Computed values

Compound & Symmetry & Case & expt. & Functional & Result \\
\hline
Cs4Na3LiSe4 & No. 121 & - & - & DFT (r2SCAN) & volume 32.6 A^3/atom \\
KNaSe & No. 129 & - & - & hybrid DFT (HSE06) & computed direct gap Eg,dir 3.022 eV \\
CsBrF2 & No. 166 & biaxial ε∥ = +1.5%, (0001) plane & - & HSE06+BSE & binding energy Eb of the lowest-energy direct exciton 3.133 eV; spectral position of the lowest-energy bright exciton 3.554 eV \\
TaWCo4 & Cmmm & on the lattice of TaWMo4 & - & vdW-DF2 & average DOS within approximately ±0.2 eV of the Fermi level 1.226 states/eV per atom; DOS spin polarization near EF -39.61 %; largest on-site spin moment 1.002 μ_B \\
CsLi2Cl2I & No. 11 & - & - & DFT-PBEsol & formation energy from the elements -1.76 eV per atom \\
Ta2MoRh & No. 123 & - & - & DFT-PBEsol & volume 16.0 A^3/atom \\
V3C4 & No. 71 & using the V3B4 cell parameters & - & WC & average DOS within approximately ±0.2 eV of the Fermi level 0.518 states/eV per atom \\
CrB-type YSi & - & - & a = 4.251, b = 10.526, c = 3.826 Å (on the paper's own axes), density 4.5 g/cm³ (Bf) & DFT (r2SCAN) & unit-cell parameter a 4.287 angstrom; b-axis lattice constant 10.56 angstrom; unit cell dimension c 3.838 angstrom; density 4.471 g/cm3; nearest-neighbor distance averaged over all atoms 2.727 angstrom; minimum first-shell distance around Y 2.958 angstrom \\
Eu2FeH6 & No. 225 & biaxial ε∥ = +0.5%, (001) plane & - & PBEsol+SOC & largest on-site spin moment 6.511 μ_B; maximum absolute m_orb over all atomic sites 0.386 μ_B \\
TaSc2Ru3 & No. 123 & - & - & RPA@r2SCAN & formation energy from the elements -0.63 eV per atom \\
Mg3HgTe4 & No. 215 & - & - & DFT-PBEsol & volume 33.6 A^3/atom \\
DySBr & No. 59 & - & - & HSE06+D3(BJ) & net magnetic moment μ 1.67 μ_B/atom \\